Computed values

YSc2AlN4 in Cmmm, no. 65, V_Al[0] center, periodic cell with 32 atoms by GGA-PBEsol → calculated width of the largest electronic gap close to EF 0.407 eV, calculated HOMO-LUMO gap 0.000 eV
InAl2NP2 in I-4m2 by optB86b-vdW → calculated width of the largest electronic gap close to EF 0.292 eV, calculated HOMO-LUMO gap 0.292 eV
LiAg3I4 in I-42m, no. 121 by DD-r2SCANH → calculated width of the largest electronic gap close to EF 3.961 eV, calculated HOMO-LUMO gap 3.961 eV
rutile GeO2 in P42/mnm, P substituting for Ge, 1 in 16 by GGA-PBEsol → calculated width of the largest electronic gap close to EF 1.347 eV, calculated HOMO-LUMO gap 0.000 eV; vs experimental value: undoped GeO2 (rutile, P42/mnm): band gap = 4.68 eV
KAs in P2_12_12_1, no. 19, V_K[0] center (5-fold site), periodic cell with 32 atoms by GGA-PBEsol → calculated width of the largest electronic gap close to EF 0.698 eV, calculated HOMO-LUMO gap 0.000 eV
Gd3InO6 in Cmc2_1, no. 36, V_Gd[0] center (site 1 of 2), periodic cell with 40 atoms by GGA-PBEsol → calculated width of the largest electronic gap close to EF 2.031 eV, calculated HOMO-LUMO gap 0.000 eV
ordered Cs0.5K0.5InI2 in P2/m, no. 10, V_In[0] center (site 1 of 2), periodic cell with 32 atoms by DD-RSH-CAM (remark: doubtful: the k-mesh, or the interpolation on it, may be too coarse) → calculated width of the largest electronic gap close to EF 2.973 eV
Tl3TaS4 in I-43m, Pb substituting for Tl, 1 in 12 by HSE06 → calculated width of the largest electronic gap close to EF 2.898 eV, calculated HOMO-LUMO gap 0.000 eV; vs experimental value: undoped Tl3TaS4 (I-43m): optical gap = 2.6 eV (optical transmittance edge)
InSb in P3m1, no. 156 by HSE06 → calculated width of the largest electronic gap close to EF 0.386 eV, calculated HOMO-LUMO gap 0.386 eV; vs experimental value: InSb (ZnS type, F-43m): band gap = 0.17 eV (298 K)
HfSnPtSe6, nanosheet by HISS → calculated width of the largest electronic gap close to EF 1.994 eV, calculated HOMO-LUMO gap 1.994 eV
Li2TlAlSe4 in I-4, neutral Al vacancy, 40-atom cell by r2SCAN0 (remark: doubtful) → calculated width of the largest electronic gap close to EF 2.020 eV
ordered GaAs0.4Sb0.6 in I-4m2, no. 119 by HSE06 → calculated width of the largest electronic gap close to EF 0.700 eV, calculated HOMO-LUMO gap 0.700 eV
RbFeS2 in Immm, no. 71, Ni_Fe center, 1/8 substitution by HSE06 → calculated width of the largest electronic gap close to EF 1.632 eV, calculated HOMO-LUMO gap 1.632 eV, total spin moment ms of the cell 2 Bohr magnetons, largest local magnetic moment (spin contribution) 3.636 Bohr magnetons
BaBAsO5 in P3121, neutral O vacancy (next to 1 As), 24-atom cell by DSH → calculated width of the largest electronic gap close to EF 7.572 eV, calculated HOMO-LUMO gap 7.572 eV
In2AlAs3 in Cm, no. 8, Cd_Al center, 1/5 substitution by r²SCAN → calculated width of the largest electronic gap close to EF 0.704 eV, calculated HOMO-LUMO gap 0.000 eV
Sr8AuP5 in I-4, neutral Sr vacancy (site 1 of 2), 28-atom cell by LDA+SOC → calculated width of the largest electronic gap close to EF 0.822 eV, calculated HOMO-LUMO gap 0.000 eV
MgCd2Zn3O6 in Pm, no. 6, In_Cd center (site 1 of 2), 1/4 substitution by HSE06 → calculated width of the largest electronic gap close to EF 1.603 eV, calculated HOMO-LUMO gap 0.000 eV
SnSSe, V_Sn[0] center (next to 4 S and 2 Se) in a sheet, periodic cell with 24 atoms by LDA → calculated width of the largest electronic gap close to EF 0.463 eV, calculated HOMO-LUMO gap 0.463 eV
Rb2PdF3Br in Amm2, no. 38 by r2SCAN+D3(BJ)-ATM → calculated width of the largest electronic gap close to EF 2.116 eV, calculated HOMO-LUMO gap 1.651 eV
SiO2 in C2/m, Fe substituting for Si (site 1 of 3), 1 in 12 by GGA-PBEsol (remark: doubtful) → calculated width of the largest electronic gap close to EF 2.327 eV; vs experimental value: undoped SiO2 (quartz, P3121): band gap = 9.0 eV (approximate)
hexagonal perovskite Ba5Ta4O15 by optB88-vdW → calculated width of the largest electronic gap close to EF 3.201 eV, calculated HOMO-LUMO gap 3.201 eV; vs experimental value: band gap = 3.9 eV (layered perovskite type, powder)
ScAgSe2 in P-3m1, no. 164, In_Sc center, 1/9 substitution by PBE0 → calculated width of the largest electronic gap close to EF 1.717 eV, calculated HOMO-LUMO gap 1.717 eV
ordered GaTe0.125Se0.625S0.25 in P1, no. 1, Cd_Ga center (site 6 of 8), 1/16 substitution by HSE06+D3(BJ) → calculated width of the largest electronic gap close to EF 0.806 eV, calculated HOMO-LUMO gap 0.000 eV
B6P2AsSb3 in P3m1, neutral Sb vacancy (site 2 of 3), 48-atom cell by HSE06 → calculated width of the largest electronic gap close to EF 0.774 eV, calculated HOMO-LUMO gap 0.774 eV, total spin moment ms of the cell 1 Bohr magnetons, largest local magnetic moment (spin contribution) 0.362 Bohr magnetons
BaB2GeO6 in R-3, Al substituting for B, 25% Al by HSE12 → calculated width of the largest electronic gap close to EF 5.745 eV, calculated HOMO-LUMO gap 5.745 eV
ordered K0.5Na0.5MgP in P4mm, no. 99 by r²SCAN → calculated width of the largest electronic gap close to EF 2.019 eV, calculated HOMO-LUMO gap 2.019 eV
Rb2ThPbS4 in P2/m, no. 10, Br_S center (next to 1 Pb, 3 Rb and 2 Th), x_Br = 6.25% by MS1 → calculated width of the largest electronic gap close to EF 2.041 eV, calculated HOMO-LUMO gap 0.000 eV
WMo2S3Se3 in P3m1, no. 156 by rVV10 → calculated width of the largest electronic gap close to EF 0.702 eV, calculated HOMO-LUMO gap 0.702 eV
Cd3Zn4Se7 in R3, no. 146, Hg_Cd center, 1/6 substitution by GGA-PBEsol → calculated width of the largest electronic gap close to EF 0.711 eV, calculated HOMO-LUMO gap 0.711 eV
Mg4HfSnO8 in F-43m, no. 216 by GGA-PBEsol → calculated width of the largest electronic gap close to EF 2.624 eV, calculated HOMO-LUMO gap 2.624 eV
Ag3PS4 in Pmn2_1, no. 31, Sn_Ag center (site 1 of 2), 1/12 substitution by r2SCAN-L → calculated width of the largest electronic gap close to EF 0.817 eV, calculated HOMO-LUMO gap 0.000 eV; vs experimental value: undoped Ag3PS4 (Pmn21): band gap = 2.43 eV (powder, diffuse reflectance)
MnAt2 in C2/m, no. 12 by B3PW91 → calculated width of the largest electronic gap close to EF 3.107 eV, calculated HOMO-LUMO gap 3.107 eV, largest local magnetic moment (spin contribution) 4.500 Bohr magnetons